DFT results

HSE gives tetragonal BTO (P4mm) a calculated smallest direct gap of 3.743 eV. In the lab, it shows a smallest direct gap of 3.05 eV (tetragonal, single crystal, 298 K, from k^2 extrapolation, optical absorption edge).
HSE predicts that NaLiCdO2 (P3m1) (-1.5% biaxial strain in the (11-20) plane) has a calculated smallest direct gap of 2.495 eV.
HISS predicts that O6SbYZn2 (R3) has a calculated smallest direct gap of 5.287 eV.
DD-r²SCANH gives Br3CsRb2 (P-3m1) (on the lattice of CsRb2Cl3) a calculated smallest direct gap of 7.500 eV.
HSE gives AlGeO3 (P-31m) a calculated smallest direct gap of 5.060 eV.
HSE predicts that Zn5S3Te2 (C2) (-1.5% uniaxial strain along [010]) has a calculated smallest direct gap of 2.507 eV, a strain-induced change in total energy of 0.825 meV per atom and a longitudinal stress in uniaxial tension (+) or compression (−) of -0.746 GPa.
r²SCANh gives γ-GeSe4Sr2 (-2.25% biaxial strain in the (001) plane, other dimensions held) a calculated smallest direct gap of 2.648 eV. When unstrained GeSe4Sr2 (Ama2) is measured, the band gap is 2.0 eV (optical).
GGA-PBEsol predicts that As3Ga4InP2 (I-4m2) has a calculated smallest direct gap of 0.592 eV.
r²SCAN predicts that Li3SbSe4 (I-42m) (on the lattice of Li3SbS4) has a calculated smallest direct gap of 1.983 eV.
HSE predicts that Br5Cs2KOZr (I4mm) has a calculated smallest direct gap of 4.098 eV.
HSE predicts that BaAg2SiSe4 (I-42m) (+1.5% biaxial strain in the (001) plane, other dimensions held) has a calculated smallest direct gap of 2.023 eV, a strain-induced change in total energy of 4.175 meV per atom and a mean biaxial stress (tension positive) of 1.612 GPa.
GGA-PBEsol gives BaS4SrZr (P2_1/m) a calculated smallest direct gap of 2.171 eV.
SCAN0 predicts that Ge3O6Sn (R3) (at 0.5 GPa) has a calculated smallest direct gap of 5.251 eV.
r²SCAN gives CdZnSSe (P63mc) a calculated smallest direct gap of 1.668 eV. Measurements on Cd0.5Zn0.5S0.5Se0.5 (wurtzite, P63mc) find a band gap of 2.45 eV (film, 300 K, optical transmission).
DSH+SOC predicts that Ba6HfO8 (Fm-3m) has a calculated smallest direct gap of 5.164 eV.
r²SCAN predicts that Cd3S2Se (P6_3mc) has a calculated smallest direct gap of 1.260 eV.
WC gives RbCaIrH6 (F-43m) a calculated smallest direct gap of 3.045 eV.
HSEsol predicts that GeSi3Sn (R3m) has a calculated smallest direct gap of 0.362 eV.
HSE predicts that silver aluminium sulfide (R-3m) (-1.2% uniaxial strain along [1-100]) has a calculated smallest direct gap of 3.155 eV, a strain-induced change in total energy of 0.909 meV per atom and a longitudinal stress in uniaxial tension (+) or compression (−) of -1.139 GPa. In the lab, unstrained AgAlS2 (chalcopyrite, I-42d) shows a band gap of 3.13 eV.
r²SCAN predicts that PoGa2Te4 (I4/m) has a calculated smallest direct gap of 1.489 eV.
HSE gives ZnHgSe2 (P3m1) a calculated smallest direct gap of 0.615 eV.
B3PW91 predicts that CsLuSe2 (P6_3/mmc) has a calculated smallest direct gap of 3.734 eV.
HSE06+D3 gives magnesium telluride (R-3m) (-2% uniaxial strain along [11-20]) a calculated smallest direct gap of 3.065 eV, a strain-induced change in total energy of 1.543 meV per atom and a longitudinal stress in uniaxial tension (+) or compression (−) of -0.732 GPa. As measured, unstrained MgTe (F-43m) has a band gap of 3.5 eV (quoted in the Experimental column of Table 1).
SCAN predicts that GaInN3Sc (P3m1) (at 12 GPa) has a calculated smallest direct gap of 2.480 eV.
DD-RSH-CAM gives Mg3O4Zn (Pmmm) (-2% uniaxial strain along [010]) a calculated smallest direct gap of 7.212 eV.
TASK gives Y2S2Se (Immm) a calculated smallest direct gap of 3.391 eV.
SCAN+rVV10 gives LiSi2P3 (Imm2) a calculated smallest direct gap of 0.321 eV.
LDA predicts that BrLaO4Sb2 (P4/mmm) has a calculated smallest direct gap of 1.566 eV.
evGW0@r²SCAN predicts that CaSe2Zr (P6_3/mmc) has a calculated smallest direct gap of 1.074 eV.
WC gives alpha-boron (+0.75% uniaxial strain along [11-20]) a calculated smallest direct gap of 1.891 eV. In experiments on B (amorphous), the smallest direct gap is 2.08 eV (298 K, onset of direct absorption, tentative assignment, 0.37 um film, optical absorption).
r²SCAN predicts that matlockite-type BaBrF has a calculated smallest direct gap of 5.406 eV. Experimentally, BaBrF (P4/nmm) has an optical gap of 7.6 eV (excitation spectrum threshold).
SCAN0 predicts that Bi2NaO6Sc (R3) (+3% biaxial strain in the (0001) plane) has a calculated smallest direct gap of 2.389 eV.